Calculated properties

DFT-PBEsol gives WCu2Al (P4mm) an elastic tensor component C13 of 161.4 GPa, an elastic tensor component C33 of 200.8 GPa, an elastic tensor component C44 of 131.4 GPa, a ħω_p (directional average) of 5.058 eV, a ħω_p,ab of 5.417 eV and a ħω_p,c of 4.248 eV.
PET-MAD-S 1.6 (machine-learned potential) gives HgMgTe2 (Pmn2_1) (under an applied pressure of 1 GPa) a cell volume per atom of 33.7 Å³/atom.
optB86b-vdW predicts that Al4GaInP2As4 (Cm) (remark: doubtful: it includes the strain energy of another functional's geometry) has a formation energy from the elements of -0.44 eV/atom.
DFT-HSE06 predicts that ZnCdNa2F6 (Fm-3m) has a crystallographic density Dx of 3.814 g cm⁻³, a ⟨dNN⟩ of 2.216 Å, a lattice parameter along the a axis of 8.379 Å and an avg. NN distance at the Na site (12 neighbors) of 2.964 Å.
DFT (LDA) predicts that MoTi2Mg (P4/mmm) has a cell volume per atom of 16.8 Å³/atom.
When CuCaO2 (infinite-layer, P4/mmm) is measured, the highest zone-centre phonon is 573 cm⁻¹ (film, 300 K, infrared reflectivity). DFT-HSE06 predicts that infinite-layer CuCaO2 ((100) plane strained biaxially by +3%) (remark: without LO-TO splitting) has an ω_max(Γ) of 654 1/cm.
DFT-PBEsol predicts that Hg3STeSe (P2_1) has a transverse sound velocity vt of the polycrystalline aggregate of 1.330 km s⁻¹ and a θD from the mean sound velocity of 144.7 K.
PBEsol+DMFT gives vanadium monoxide (P4/nmm) a max. long-lived d moment (PM state) of 0.498 Bohr magnetons, a largest equal-time local magnetic moment of any d shell of 1.787 Bohr magnetons and a ratio of the quasiparticle effective mass to the band mass of 1.761.